{"formula": "SnNi2Au", "sg": "P4/mmm, No. 123", "xc": "HSE06", "V/N [Å³/atom]": 14}
{"formula": "Ti3WPd2", "sg": "Cmmm", "case": "at 3 GPa", "xc": "EAM (force field)", "remark": "doubtful: it relaxed to a cell whose proportions differ from the given one's by over 8%", "V/N [Å³/atom]": 17}
{"formula": "ordered MgS0.5Te0.5", "sg": "Pmn21, No. 31", "case": "P = 1.5 GPa", "xc": "r2SCAN", "V/N [Å³/atom]": 27}
{"formula": "Cu2PdSc2", "sg": "I4/mmm, No. 139", "xc": "SevenNet-l3i5 (machine-learned potential)", "V/N [Å³/atom]": 16}
{"formula": "ordered MgSe0.5Te0.5", "sg": "R3m, No. 160", "case": "biaxial ε_∥ = -2.4%, (0001) plane", "xc": "PBEsol", "V/N [Å³/atom]": 29}
{"formula": "CsK4H5", "sg": "C2/m", "case": "-0.5% biaxial strain in the (001) plane", "xc": "LDA", "V/N [Å³/atom]": 22}
{"formula": "CuGe4S2Se3", "sg": "R3m, No. 160", "xc": "PBEsol", "V/N [Å³/atom]": 20}
{"formula": "Ni5Ge", "sg": "C2/m", "xc": "r2SCAN", "V/N [Å³/atom]": 11}
{"formula": "ordered Ta0.5Nb0.5As0.25P0.75", "sg": "Pmm2, No. 25", "xc": "HSE06", "V/N [Å³/atom]": 16}
{"formula": "AlGa2Mg4Ba", "sg": "P4/mmm, No. 123", "xc": "PET-OMAD-S (machine-learned potential)", "V/N [Å³/atom]": 25}
{"formula": "Mg2PbSnSe4", "sg": "Pmm2", "xc": "MACE-MPA-0 (machine-learned potential)", "V/N [Å³/atom]": 25}
{"formula": "Mg3ZnO4", "sg": "Pmmm", "case": "-1% uniaxial strain along [010]", "xc": "PET-OMAD-S+D3(BJ) (machine-learned potential)", "V/N [Å³/atom]": 9}
{"formula": "Ta2FeCoNi4", "sg": "Cmmm", "xc": "PBEsol", "V/N [Å³/atom]": 12}
{"formula": "WGe2", "sg": "I4/mmm, No. 139", "case": "biaxial ε_∥ = -2%, (001) plane", "xc": "PBEsol", "V/N [Å³/atom]": 14}
{"formula": "Al2Zn2La", "sg": "P4/mmm, No. 123", "xc": "PBEsol", "V/N [Å³/atom]": 19, "experiment": "Al2Zn2La (I4/mmm): volume = 20.29 Å³/atom (diffraction)"}
{"formula": "Pb3GeO8", "sg": "R-3, No. 148", "xc": "r2SCAN", "V/N [Å³/atom]": 12}
{"formula": "Ni3Ta4", "sg": "P6/mmm, No. 191", "xc": "PBEsol", "V/N [Å³/atom]": 14}
{"formula": "Al2Ca3O6", "sg": "I4/mmm, No. 139", "case": "P = 6 GPa", "xc": "vdW-DF3-opt2", "V/N [Å³/atom]": 11, "experiment": "Al2Ca3O6 (Pm-3m) at ambient pressure: volume = 13.43 Å³/atom (diffraction)"}
{"formula": "SnGaZn2Au4La2", "sg": "C222, No. 21", "xc": "HSE06", "V/N [Å³/atom]": 22}
{"formula": "SrPb2Se3", "sg": "P-3m1", "xc": "SCAN+rVV10", "V/N [Å³/atom]": 30}
{"formula": "GaAu2BaGe", "sg": "F222, No. 22", "xc": "HSE06", "V/N [Å³/atom]": 23}
{"formula": "chalcopyrite AlAgSe2", "xc": "SCAN", "V/N [Å³/atom]": 24, "experiment": "volume = 23.83 Å³/atom (diffraction)"}
{"formula": "AlReNb6", "sg": "Pm-3, No. 200", "xc": "r2SCAN+D3(BJ)+SOC", "V/N [Å³/atom]": 17}
{"formula": "Mg3Zn3GeS8", "sg": "C2/m", "xc": "r2SCAN", "V/N [Å³/atom]": 18}
{"formula": "ordered Mg0.5Hg0.5Te", "sg": "Amm2, No. 38", "xc": "r2SCAN0", "V/N [Å³/atom]": 34}
{"formula": "Pd4PtNiMg6", "sg": "I4/mmm, No. 139", "xc": "r2SCAN", "V/N [Å³/atom]": 15}
{"formula": "bcc SF6", "case": "P = 4 GPa", "xc": "LDA", "V/N [Å³/atom]": 11, "experiment": "SF6 (C2/m) at ambient pressure: volume = 12.64 Å³/atom (diffraction)"}
{"formula": "Be2MgSe3", "sg": "Cc, No. 9", "xc": "PBEsol", "V/N [Å³/atom]": 20}
{"formula": "K3MoO3F3", "sg": "R3", "xc": "LDA", "V/N [Å³/atom]": 16}
{"formula": "ordered In0.75Al0.25P", "sg": "P-4m2, No. 115", "xc": "r2SCAN+D4+SOC", "V/N [Å³/atom]": 24}
{"formula": "PbSn3Co2", "sg": "Fmm2, No. 42", "case": "P = 4 GPa", "xc": "r2SCAN", "V/N [Å³/atom]": 18}
{"formula": "TiNbVW", "sg": "F-43m", "case": "at 4.5 GPa", "xc": "r2SCAN+D3(BJ)", "V/N [Å³/atom]": 15}